DFT results

Within at 0 K, r²SCAN+D4, SbBrF2 [Pca2_1] is found to have a largest linear electro-optic coefficient at constant strain of 19.35 pm/V, a highest clamped EO figure of merit n³r of 159.2 pm/V and a maximum clamped electro-optic figure of merit n³r/ε (ε along the field) of 19.37 pm/V. Within DFT (r2SCAN), Pt2GaAl2Ge [Pnma] is found to have a heat of formation of -0.75 eV/atom. MoTc4BeSi2 [I4/mcm] was studied in DFT (r2SCAN), where its mass density equals 8.85 g cm⁻³, its formation energy ΔEcp relative to the most competing phases equals 47 meV atom⁻¹, its cohesive energy equals 5.84 eV/atom and its DOS(EF) equals 0.89 per eV per atom. Sr6V5C5F12 [P-4m2] was studied in DFT (r2SCAN), where its calculated band gap Eg equals 0.00 eV. Within HSE06+D3, MoTeSe [Pbca] (remark: relaxed again to a c axis 15% shorter than its try's) is found to have a HSE06 frequency of the most intense IR mode of 283 cm⁻¹, an integrated molar absorption coefficient of the strongest IR line at the HSE06 level of 79 km/mol per formula unit, a ΣI_IR/V (all modes, HSE06) of 3.91 km/mol per Å³, a HSE06 IR intensity ratio I_max/ΣI of 32 % and a highest zone-centre vibrational wavenumber from HSE06, excluding the LO shift of 345 cm⁻¹. ZrTaC2 [R-3m] was studied in DFT-PBEsol, where its shear modulus G equals 209 GPa and its Young's modulus equals 505 GPa. Measurements on CuBS2 (I-42d) find a band gap of 3.61 eV (powder, UV-Vis diffuse reflectance). Within hybrid DFT (HSE06), CuBS2 [Pna2_1] is found to have a calculated smallest valence-to-conduction band separation at the same k-point of 3.50 eV. Hg3As4O8 [P2_1/c] (gap: own, wavelength: 193, period: 100, width: 30, height: 150) was studied in r²SCAN+rVV10, with independent particles, where its real part of the film's complex refractive index at 193 nm equals 1.92 and its 193 nm k value of the film equals 1.10. ErHg3 [P6_3/mmc] was studied in DFT (r2SCAN), where its bulk modulus B0 equals 73 GPa. A (021) slab of HBr [Pnma] was studied in r²SCAN+D4, where its surface energy γ equals 0.08 J/m^2. Y4Ni3HfO14 [R-3m] (temperature: 300) was studied in r²SCAN+U, where its c-axis lattice thermal conductivity at room temperature from the Boltzmann transport equation with r2SCAN+U equals 4.06 W/m·K. Within DFT (r2SCAN), Pb4Lu2O7 [P-42m] is found to have a mass density of 8.80 g cm⁻³, a formation energy ΔEcp relative to the most competing phases of 118 meV atom⁻¹ and a cohesive energy of 5.20 eV/atom. NaLi7Mg4Cd4Bi8 [I-4m2] was studied in Meep, on r²SCAN+rVV10 with the gap of HSE06, where its polarization extinction ratio (PER) of the wire grid at 365 nm equals 59.3 dB and its TM transmittance of the wire-grid polarizer at 365 nm equals 58 %. Within DD-r²SCANH with spin-orbit coupling, Cs2SrGeO4 [I-4] is found to have a DD-r²SCANH Eg(min. direct) − Eg(fundamental) of 0.00 eV. BPON2 [Cc] was studied in DFT (r2SCAN), where its calculated band gap Eg equals 6.29 eV. Sr4Cu2O7 [P21/c] was studied in derived from AMSET without the carriers' screening of phonons (r²SCAN's bands fitted to HSE06's, with spin-orbit coupling), and from the phonons' Boltzmann equation (r²SCAN+U), where its ZT_max (n-type, T = 900 K, κph scaled from 300 K) equals 0.040. Within r²SCAN+rVV10, CaZn3Sb8O16 [P2] is found to have a mean atomic volume of 15.5 A^3/atom. Within hybrid DFT (HSE06), TlBaLaSi3O9 [Cc] is found to have a lattice thermal conductivity along the a axis at room temperature from the Boltzmann transport equation with HSE06 of 0.72 W/m·K, a b-axis lattice thermal conductivity at room temperature (HSE06, phonon BTE) of 0.67 W/m·K, a κL along c at room temperature (HSE06, phonon BTE) of 0.80 W/m·K, a mean free path above which phonons carry half of the heat at room temperature (Boltzmann transport, HSE06) of 12.4 nm, a Tr(κL)/3 of the isotope-pure crystal at room temperature from the phonon Boltzmann equation with HSE06 of 0.76 W/m·K and a fraction of the scattering of heat-carrying phonons arising from four-phonon (4ph) processes in an HSE06 Boltzmann transport calculation at room temperature of 25.2 %. Within DFT (r2SCAN), Hg2Mo2O7 [P-1] is found to have a bulk modulus B0 of 38 GPa. Within Boltzmann equation in the hybrid HSE06, PbNb2O6 [C2/c] is found to have an off-diagonal fraction κOD/κL at room temperature from phonon Boltzmann transport at the HSE06 level of 17.10 %, a lattice thermal conductivity anisotropy ratio κ_max/κ_min at room temperature (BTE, HSE06) of 1.79, a HSE06 Boltzmann-transport lattice thermal conductivity κl along the poorest-conducting direction at room temperature of 1.98 W/m·K, a mode-averaged phonon linewidth normalized by frequency at room temperature with the HSE06 hybrid functional of 2.9 % and a direction-averaged lattice thermal conductivity κ_lat at room temperature from the HSE06 phonon BTE of 2.76 W/m·K. Y2Ag6O2Br7Cl [P4mm] was studied in DFT (r2SCAN), where its heat of formation equals -1.38 eV/atom. When KLuW2O8 (C2/c) is measured, the volume is 12.85 Å³/atom (293 K, diffraction). Within DFT (r2SCAN), KLuW2O8 [P-3m1] is found to have a mean atomic volume of 18.4 A^3/atom. LiO2 [Cccm] was studied in HSE06, on the structure from r²SCAN, of the electrons alone, at long wavelengths, where its birefringence Δn equals 0.312 and its n equals 1.498. A (301) slab of RbBa2GeO4F [I4/mcm] was studied in DFT (r2SCAN), where its surface energy γ equals 0.71 J/m^2.